DFT-LDA predicts that a (101)-oriented surface of LaMn2Si2 (I4/mmm) (t_film = 7.4 Å) has a calculated band gap of 0.00 eV.

DFT (PBE) gives a (100)-oriented surface of SrAgSeF (P4/nmm) (t_film = 10.5 Å) a calculated band gap of 0.67 eV.

HSE06@PBE predicts that a (11-20)-oriented surface of SnGeSeTe (R3m) (t_film = 8.4 Å) has a calculated band gap of 0.97 eV.

WC predicts that the (11-20) surface of SnSi4C3Ge2 (R3m) (7.0 Å film) has a calculated band gap of 0.00 eV.

DFT (PBE) gives 9R-zinc(II) sulfide a calculated band gap of 2.37 eV. Experiment gives ZnS (zincblende, F-43m) a band gap of 3.66 eV (300 K, direct).

WC gives Fe2CoPt (Cmcm) a calculated band gap of 0.00 eV.

DFT (PBEsol) gives the (11-20) surface of Li2NbBiO6 (R-3) (7.8 Å film) a calculated band gap of 1.04 eV.

DFT (PBE) predicts that a nanosheet of SnPtSSe3 (Pm) (2 layers thick) has a calculated band gap of 0.87 eV.

HSE06@PBE gives zinc orthogermanate (I-42d) a calculated band gap of 3.86 eV. When Zn2GeO4 (R-3) is measured, the band gap is 4.9 eV (300 K).

WC predicts that a (100)-oriented surface of Co2NiSi6 (Immm) (t_film = 3.8 Å) has a calculated band gap of 0.00 eV.

HSEsol predicts that the (11-20) surface of In2Ga2AlAs5 (R3m) (6.3 Å film) has a calculated band gap of 0.95 eV.

AM05 gives a (11-20)-oriented surface of gallium monoselenide (P63/mmc) (t_film = 3.8 Å) a calculated band gap of 0.00 eV. Experiment gives bulk GaSe (hexagonal layered, P-6m2) a band gap of 2.01 eV (300 K, photoluminescence).

PBE+D3(BJ) gives a (001)-oriented surface of copper (t_film = 14.5 Å) a calculated band gap of 0.00 eV. In the lab, bulk Cu (Fm-3m) shows a band gap of 0 eV (a metal, no gap).

DFT (PBE) predicts that CoPtNi2Si4 (P21/m) has a calculated band gap of 0.00 eV.

DFT (PBE) gives a (11-20)-oriented surface of Cu2InAlO4 (P-3m1) (t_film = 4.7 Å) a calculated band gap of 0.36 eV.

GW (G₀W₀@PBEsol) gives Hf2TiGeO8 (P1) a calculated band gap of 4.93 eV.

PBE0@PBE gives a nanosheet of Pb3SnO4 (Pm) (2 layers thick) a calculated band gap of 3.20 eV.

PBE0@PBE gives Ga5P4As (Cm) a calculated band gap of 2.70 eV. Experimentally, Ga5P4As (alloy, F-43m) has a band gap of 2.2 eV (300 K).

HSE06@PBE gives LaYNb2O8 (P2) a calculated band gap of 5.35 eV.

HSE06@PBE gives InGa2PAs2 (Imm2) a calculated band gap of 1.20 eV.

r2SCAN+rVV10 predicts that the (001) surface of CdO (P42/mnm) (7.2 Å film) has a calculated band gap of 0.83 eV. Measurements on bulk CdO (rocksalt, Fm-3m) find a band gap of 0.84 eV (300 K, indirect).

r2SCAN meta-GGA gives SiGe5N8 (I-4) a calculated band gap of 2.40 eV.

GW (G₀W₀@PBE) predicts that boron antimonide (F-43m) has a calculated band gap of 1.02 eV.

HSEsol gives the (11-20) surface of CuPt-ordered InAlP2 (R3m) (8.0 Å film) a calculated band gap of 2.05 eV. As measured, In0.5Al0.5P (zincblende random alloy, F-43m) has a smallest direct gap of 2.6 eV (film, low-temperature optical absorption).